Simulation summary

SOGGA11 predicts that a neutral Ca vacancy (site 1 of 3) in Ca5CoO6 (C2/m) (36-atom cell, from the pure elements) (remark: doubtful: it includes the strain energy of another functional's geometry) has a defect formation energy of 3.1 eV.
WC gives Rh-site Fe in Hf2RhAl3 (R-3m, No. 166) (1-in-4 replacement) a mean density of states in a window of roughly ±0.4 eV centred on E_F of 0.801 states/eV per atom, a spin polarization near the Fermi level of -3.07 %, a total spin magnetic moment of the cell of 1.177 μB and a maximum local spin moment of 1.638 μB.
r²SCAN gives As-site Ge in Al5P3AsSb (R3m, No. 160) (1-in-4 replacement) a unit-cell parameter a of 3.982 Å, a lattice constant c of 49.48 Å, an average distance from the impurity site to the 4 nearest atoms of 2.402 Å and a change in average atomic volume of 0.022 %.
r²SCAN+D3(BJ) gives TiRhGe (P63/mmc) an atomic volume of 14 Å³ per atom.
PBEsol predicts that a (111) film of YSn3 (about 11 Å thick) (remark: doubtful) has a mean density of states in a window of roughly ±0.2 eV centred on E_F of 0.635 states/eV per atom.
HSE06 predicts that HfTi3Bi2P2 (P3m1, No. 156) (remark: doubtful: it includes the strain energy of another functional's geometry) has an E_form of -0.9 eV/atom.
N12 gives the ordered Ta2W0.5Mo0.5 (110) surface (P4/mmm, No. 123) (t_film = 4.5 Å) (remark: doubtful) a mean density of states in a window of roughly ±0.2 eV centred on E_F of 1.297 states/eV per atom.
PBEsol gives Sn substituting for Ga (site 1 of 3) in Sr2Au3CuGa4 (C222) (1 in 12) a substitutional energy of 0.1 eV.
HSE06 gives a neutral Tl interstitial in YTlGeBr6 (P312) (27-atom cell) a theoretical largest spacing between adjacent energy levels near the Fermi level of 3.131 eV, a total spin magnetic moment of the cell of 1 μB and a maximum local spin moment of 0.259 μB.
LDA gives a neutral O interstitial in NiGaSn (F-43m) (24-atom cell, from the pure elements) (remark: doubtful: it includes the strain energy of another functional's geometry) a defect formation energy of 0.8 eV.
r²SCAN predicts that a neutral Cu vacancy in Au2CuSn3 (P312, No. 149) (supercell size: 36 atoms) has a mean density of states in a window of roughly ±0.4 eV centred on E_F of 0.368 states/eV per atom.
r²SCAN+rVV10 predicts that Zr3VS8 (R-3m, No. 166) has an atomic volume of 22 Å³ per atom.
PBEsol gives the LaY4P5 (100) surface (Immm, No. 71) (t_film = 8.0 Å) a surface energy of 1.5 J/m2.
HSE06 gives a neutral interstitial H atom in NbRhPtZn (I-4m2, No. 119) (supercell size: 32 atoms) a mean density of states in a window of roughly ±0.4 eV centred on E_F of 0.379 states/eV per atom.
r²SCAN+SOC gives a neutral Sn vacancy (site 2 of 6) in ordered Sn0.6Ge0.4 (Cm, No. 8) (Ge-rich limit, 30-atom supercell) (remark: doubtful: it includes the strain energy of another functional's geometry) a defect formation energy of 2.2 eV.
PBEsol gives Sn-site In in La4SnSe3 (I4/mmm, No. 139) (1-in-4 replacement) a mean density of states in a window of roughly ±0.4 eV centred on E_F of 0.483 states/eV per atom.
AM05 gives the Au2Cu2SnBi (100) surface (I4mm, No. 107) (t_film = 8.4 Å) a work function φ of 4.2 eV.
MS-PBEl gives Sc2PtPd (Fm-3m, No. 225) a mean density of states in a window of roughly ±0.2 eV centred on E_F of 0.579 states/eV per atom and an average band velocity magnitude at E_F of 6.539 10⁵ m/s.
HSE06 gives WMo3P6SbAs (Cm) an atomic volume of 15 Å³ per atom.
r²SCAN+SOC predicts that VIr3 (P63/mmc) has an atomic volume of 14 Å³ per atom. As measured, VIr3 (Pm-3m) has a volume of 13.83 Å³/atom (diffraction).
HISS gives Na3ErCl6 (P21/c, No. 14) a theoretical band-gap energy of 6.1 eV.
LDA predicts that the Al5NAs4 (010) surface (Cm, No. 8) (t_film = 3.8 Å) has an ionization energy of 5.6 eV.
PBEsol predicts that Te-site I (site 1 of 3) in TiSn3S4Te4 (Cm, No. 8) (1-in-8 replacement) has a theoretical E_gap (HOMO-LUMO) of 0.000 eV.
LDA predicts that Nb-site Rh in L12 NbRu3 (1-in-8 replacement) (remark: doubtful: it includes the strain energy of another functional's geometry) has a substitutional energy of 1.2 eV.